Calculated properties

## L11 PdAg (space group R-3m), neutral Ag vacancy, 32-atom cell, Pd-rich
DFT-r2SCAN results
energy of formation: 1.0 eV

## FrK₂AgAu₂Bi₂ (space group C2/m)
TPSS results
remark: doubtful: it includes the strain energy of another functional's geometry
E_f: -0.3 eV/atom

## zinc-blende beryllium telluride, As_Be, 1 out of 27
TASK results
net μ_spin per cell: 1 Bohr magnetons
largest single-site spin moment (m_max): 0.242 Bohr magnetons

## scheelite-type uranium(IV) silicate
MACE-MPA-0 (machine-learned potential) results
E_f: -3.1 eV/atom
experimental value: USiO4 (I41/amd): formation enthalpy -1970 kJ/mol (powder, 298 K, oxide melt solution calorimetry)

## CoPTe (space group P2₁/c)
WC results
remark: doubtful: it includes the strain energy of another functional's geometry
E_f: -0.4 eV/atom

## NbCo₂ (space group P6₃/mmc)
DFT-r2SCAN results
net magnetic moment μ: 0.9 μB per atom

## Pd₅Au₂Ag (space group Pbam), Li_Ag, 1 out of 4
DFT-PBEsol results
N(E) within ~0.4 eV of EF: 1.095 states/eV per atom

## Rh₂Pt₇ (space group P3̄1m)
DFT-PBEsol results
wavenumber of the lowest-lying optical phonon at the Brillouin zone centre (negative if imaginary): 77.20 cm⁻¹

## Y₃RhSi₃ (space group P1̄), Pt_Rh, 1 out of 4
DFT-r2SCAN results
substitutional energy: -0.3 eV

## YHf2Rh3 (space group P4/mmm)
DFT-r2SCAN results
N(E) within ~0.4 eV of EF: 0.660 states/eV per atom

## RuAl2 (space group I4/mmm), Ag substituting for Ru, 1 in 16
DFT-HSE06 results
remark: doubtful: it includes the strain energy of another functional's geometry
substitutional energy: 3.6 eV

## InAl₂P₂Sb (space group P3m1)
DFT-PBEsol results
N(E) within ~0.2 eV of EF: 0.154 states/eV per atom
Voigt–Reuss–Hill shear modulus: 26.04 GPa
aggregate Young's modulus Y (VRH): 68.59 GPa
elastic stiffness coefficient c11: 95.86 GPa
elastic stiffness coefficient c12: 42.26 GPa
elastic stiffness coefficient c13: 40.64 GPa

## Ca2CrN3 (space group P-1), (100) surface, 9.4 Å film
optB86b-vdW results
remark: doubtful: it includes the strain energy of another functional's geometry
specific surface energy: 1.3 J m⁻²

## Ti2CoNi2Si4 (space group P-3m1), neutral Si-on-Ni antisite, 36-atom cell, from the pure elements
DFT-r2SCAN results
energy of formation: 1.9 eV

## Ag₄CuAuV₂Te₈ (space group I4̄m2)
DFT (LDA) results
volume: 28 Å3/atom

## Ca3AuAl3Ge2 (space group P31m), neutral Al-on-Ca antisite, 27-atom cell
DFT-HSE06 results
N(E) within ~0.4 eV of EF: 0.195 states/eV per atom